According to r²SCANh, GdMnO3 (Pnma) has a spin moment at the Gd site of 6.87 μB and a spin moment at the Mn site of 3.30 μB. When NiGd (Cmcm) is measured, the ordered moment is 0.12 μB (for Ni, roughly, spin and orbital parts together, opposite to the Gd moments, at 25 K, by x-ray magnetic circular dichroism, on a polycrystal). According to PBE+D3, orthorhombic NiGd (Cmcm) has a spin moment at the Gd site of 6.97 μB and a spin moment at the Ni site of 0.03 μB. At the r²SCAN+D4 level, tetragonal Ag2Gd (I4/mmm) shows a spin moment at the Gd site of 7.14 μB. In experiments on GdB6 (Pm-3m), the ordered moment is 6.9 μB (for Gd, by neutron diffraction). According to r²SCAN+D3, cubic GdB6 (Pm-3m) has a spin moment at the Gd site of 6.97 μB. According to r²SCAN+D3, hexagonal AgGdGe (P-62m) has a spin moment at the Gd site of 7.09 μB. According to r²SCAN+D4, orthorhombic InGdBa2Te5 (Cmc2_1) has a spin moment at the Gd site of 7.02 μB. At the r²SCAN0 level, monoclinic Ca4GdO10B3 (Cm) shows a spin moment at the Gd site of 6.88 μB. As measured, GdN (Fm-3m) has an ordered moment of 7 μB (film, 79.4 nm, for Gd, SQUID saturation magnetisation). According to vdW-DF2, GdN (Fm-3m) has a spin moment at the Gd site of 6.84 μB. According to vdW-DF-cx, CsGdZnTe3 (Cmcm) has a spin moment at the Gd site of 6.89 μB. According to r²SCAN+D3, GdScS3 (Pnma) has a spin moment at the Gd site of 6.97 μB. At the LAK level, tetragonal GdC2 (I4/mmm) shows a spin moment at the Gd site of 6.98 μB. At the HSE06+D3 level, Ga5Gd3O12 garnet shows a spin moment at the Gd site of 6.89 μB.